Simulation summary

According to Boltzmann equation in the hybrid HSE06, baddeleyite-type LuOF has an off-diagonal share of the lattice thermal conductivity at 300 K in an HSE06 BTE calculation of 4.14 %, a lattice thermal conductivity anisotropy ratio κ_max/κ_min at 300 K (BTE, HSE06) of 1.67, a phonon thermal conductivity κph in the direction where it is lowest, from the Boltzmann equation with HSE06 at 300 K of 5.30 W m-1 K-1, an avg. phonon linewidth/frequency (300 K, BTE, HSE06) of 2.08 %, an average κL at 300 K (HSE06, BTE) of 7.14 W m-1 K-1 and a directionally averaged HSE06 κL at 300 K with 20 nm grains of 3.32 W m-1 K-1. At the Boltzmann equation in the hybrid HSE06 level, MgZn3O4 (R3m) shows an off-diagonal share of the lattice thermal conductivity at 300 K in an HSE06 BTE calculation of 1.44 %, a lattice thermal conductivity anisotropy ratio κ_max/κ_min at 300 K (BTE, HSE06) of 1.40, a phonon thermal conductivity κph in the direction where it is lowest, from the Boltzmann equation with HSE06 at 300 K of 29.21 W m-1 K-1, an avg. phonon linewidth/frequency (300 K, BTE, HSE06) of 0.80 % and an orientation-averaged phonon thermal conductivity at 300 K calculated with the HSE06 hybrid functional of 37.0 W m-1 K-1. At the Boltzmann equation in the hybrid HSE06 level, Mn₂HgCuO₆ (C2/m) shows an off-diagonal share of the lattice thermal conductivity at 300 K in an HSE06 BTE calculation of 0.64 % and an avg. phonon linewidth/frequency (300 K, BTE, HSE06) of 1.16 %. At the Boltzmann equation in the hybrid HSE06 level, beta-Ca₃N₂ shows an off-diagonal share of the lattice thermal conductivity at 300 K in an HSE06 BTE calculation of 5.31 %, a lattice thermal conductivity anisotropy ratio κ_max/κ_min at 300 K (BTE, HSE06) of 1.18, a phonon thermal conductivity κph in the direction where it is lowest, from the Boltzmann equation with HSE06 at 300 K of 7.18 W m-1 K-1, an avg. phonon linewidth/frequency (300 K, BTE, HSE06) of 1.93 %, an average κL at 300 K (HSE06, BTE) of 7.62 W m-1 K-1 and a directionally averaged HSE06 κL at 300 K with 50 nm grains of 4.5 W m-1 K-1. According to Boltzmann equation in the hybrid HSE06, NiSiO₃ (C2/c) has an off-diagonal share of the lattice thermal conductivity at 300 K in an HSE06 BTE calculation of 10.33 % and an avg. phonon linewidth/frequency (300 K, BTE, HSE06) of 1.97 %. At the Boltzmann equation in the hybrid HSE06 level, zinc-blende ZnS (F-43m) shows an off-diagonal share of the lattice thermal conductivity at 300 K in an HSE06 BTE calculation of 1.00 %, a lattice thermal conductivity anisotropy ratio κ_max/κ_min at 300 K (BTE, HSE06) of 1.00, a lowest principal lattice thermal conductivity κ_lat at T = 300 K with the HSE06 hybrid functional of 35.4 W m-1 K-1, an avg. phonon linewidth/frequency (300 K, BTE, HSE06) of 1.90 % and an average κL at 300 K (HSE06, BTE) of 35.36 W m-1 K-1. In experiments on it, the thermal conductivity is 27 W/(m K) (300 K). According to Boltzmann equation in the hybrid HSE06, tri-α-PbO2-type Ta₂ZnO₆ has an off-diagonal share of the lattice thermal conductivity at 300 K in an HSE06 BTE calculation of 20.05 %, a lattice thermal conductivity anisotropy ratio κ_max/κ_min at 300 K (BTE, HSE06) of 1.65, a lowest principal lattice thermal conductivity κ_lat at T = 300 K with the HSE06 hybrid functional of 2.36 W m-1 K-1, an avg. phonon linewidth/frequency (300 K, BTE, HSE06) of 2.94 % and an average κL at 300 K (HSE06, BTE) of 3.12 W m-1 K-1. At the Boltzmann equation in the hybrid HSE06 level, VSrTeO₆ (P312) shows an off-diagonal share of the lattice thermal conductivity at 300 K in an HSE06 BTE calculation of 8.50 % and an avg. phonon linewidth/frequency (300 K, BTE, HSE06) of 3.27 %.